Calculated properties

rhombohedral perovskite LaGaO3
functional: PBE
unit cell dimension a: 5.600 Å
c-axis length: 13.46 Å
density: 6.992 g/cm^3
mean NN distance: 2.087 Å
observed: a = 5.579, c = 13.54 Å (high-temperature, LaAlO3 type, high-temperature phase, hexagonal axes); LaGaO3 (perovskite, Pnma): density = 7.208 g/cm³ (from unit-cell volume)

Ga7Te10 (space group No. 155), -1.2% uniaxial strain parallel to [1-100]
functional: HSE06@PBE
calculated band-gap energy: 1.6 eV

ordered Ge0.5Si0.5O2 (space group No. 173)
functional: PBEsol
remark: doubtful: it includes the strain energy of another functional's geometry
enthalpy of formation: -2.2 eV atom⁻¹

CuAu-I-type GaSb0.5As0.5, at 4 GPa
functional: AM05
calculated Eg^dir: 0.199 eV
observed: GaSb0.5As0.5 (alloy, F-43m) at ambient pressure: band gap = 0.81 eV

Ga2Al4AsPSb4 (space group P3m1), -2.4% biaxial strain in the (0001) plane, other dimensions held
functional: PBE0@PBE
calculated Eg^dir: 1.485 eV

GaBP2 (space group No. 115), lattice parameters set to AlBP2 values
functional: r2SCAN+rVV10
calculated band-gap energy: 0.6 eV

NbOCl3 (space group No. 136), at 4.5 GPa
functional: r2SCAN+D3(BJ)
V/N: 20 Å3/atom
observed: NbOCl3 (P42/mnm) at ambient pressure: volume = 23.40 Å³/atom (diffraction)

S (space group P3221)
functional: revPBE+D3(BJ)
remark: doubtful: it relaxed to a cell whose proportions differ from the given one's by over 8%
V/N: 22 Å3/atom
observed: S (Fddd): volume = 26.15 Å³/atom (293 K, diffraction)

Zn2HfSnO6 (space group No. 146), (11-20) plane strained biaxially by +1.2%
functional: PBEsol
out-of-plane strain ε⊥ for the (11-20) orientation: -1.049 %

hexagonal ZnSe
functional: PBEsol
calculated band-gap energy: 1.1 eV
observed: band gap = 2.8 eV (wurtzite)

B82 Ni2In
functional: SevenNet-0 (machine-learned potential)
enthalpy of formation: 0.0 eV atom⁻¹

SrSnP (space group No. 129)
functional: r2SCAN
density of states within about 0.2 eV of the Fermi energy: 0.263 states/eV per atom

Fe7Ge4 (space group P-6m2), +1% biaxial strain in the (11-20) plane, other dimensions held
functional: PBE
calculated band-gap energy: 0.0 eV

B2NP (space group R3m), +1% biaxial strain in the (0001) plane
functional: GFN1-xTB (tight binding)
remark: without LO-TO splitting
highest Γ-point phonon frequency: 945 1/cm

ordered Sn0.375Ge0.375Si0.25 (space group No. 156)
functional: PBE
remark: doubtful
elastic stiffness c44: 19.60 GPa
isotropic Poisson ratio (VRH): 0.270
estimated Vickers hardness (empirical correlation): 4.140 GPa
longitudinal wave velocity of the polycrystalline aggregate: 4.260 km/s
polycrystalline transverse sound velocity: 2.392 km/s
Debye temperature (elastic): 263.2 K

TaZrTi2Si4 (space group No. 6)
functional: PBEsol
density: 6.492 g/cm^3
mean NN distance: 2.503 Å
unit cell dimension a: 5.063 Å
b-axis length: 3.681 Å
c-axis length: 6.592 Å
β angle of the conventional unit cell: 90.63 °